First-principles data

K4CdAs2 (space group R-3m), on the lattice of K4ZnAs2
functional: DFT-PBEsol
bulk modulus: 20 GPa

trigonal ZrSnSe4 (space group P-3m1)
functional: DFT-PBE
remark: doubtful: the gap is so narrow that the bands may be crossed or inverted
calculated band gap: 0.13 eV

PbPtSe4, nanosheet, cell parameters taken from SnPtSe4
functional: hybrid DFT (HSE06)
calculated band gap: 0.46 eV

tetragonal In2Cd (space group I4/mmm), cell parameters taken from Hg2Cd
functional: PBE+D4
remark: doubtful
mean Fermi velocity: 12.81 10⁵ m/s

cubic Cd3ZnSe4 (space group P-43m)
functional: PBEsol+D3(BJ)
bulk modulus: 60 GPa

HfSi2GeO8 (space group P-1)
functional: mBJ
calculated band gap: 4.65 eV

tetragonal In2GaAs3 (space group I-4m2), cell parameters taken from In2GaP3
functional: r2SCAN0
calculated smallest direct gap: 1.893 eV

monoclinic In4TeSe2S (space group Cm)
functional: DFT-PBE
lattice constant a: 11.74 Å
lattice constant b: 6.925 Å
lattice constant c: 8.271 Å
density: 5.389 g/cm³
mean distance to the nearest neighbour: 2.794 Å
β of the conventional cell: 134.6 °

orthorhombic GaB3N3P (space group Pmm2)
functional: PBE+D3(BJ)
remark: doubtful
hole mass (harmonic mean over directions): 0.462 m_e

orthorhombic SiGe (space group Pmma)
functional: PET-OMat-S (machine-learned potential)
elastic Debye temperature: 434.9 K

CdSiSb2 (space group P4/mmm), on the lattice of ZnSiSb2
functional: PBE+SOC
density of states within about 0.2 eV of the Fermi level: 0.480 states/eV per atom

orthorhombic VWO5 (space group Pnma)
functional: PBE+U
largest spin moment on one atom: 0.900 μB

Mn2GeMoO7 (space group Cm), -3% biaxial strain in the (001) plane
functional: DFT-PBEsol
net moment: 0.91 μB per atom

trigonal CoAgAl (space group P3m1), (0001) biaxial strain, ε = +2.4%
functional: DFT (LDA)
net moment: 0.30 μB per atom

CsCl-type CoFe, external pressure of 10 GPa
functional: DFT-PBE
lattice constant a: 2.799 Å
density: 8.696 g/cm³
mean distance to the nearest neighbour: 2.424 Å
shortest distance from Co to its first shell of neighbours: 2.424 Å
longest distance from Co to its first shell of neighbours: 2.424 Å
change in volume: -4.456 %
experiment: CoFe (wairauite, Pm-3m) at ambient pressure: a = 2.86 Å, density = 8.23 g/cm³ (calculated from X-ray cell)

delafossite CuAlO2 (space group R-3m)
functional: DFT-PBEsol
volume: 9.9 Å³ per atom
experiment: volume = 10.04 Å³/atom (diffraction)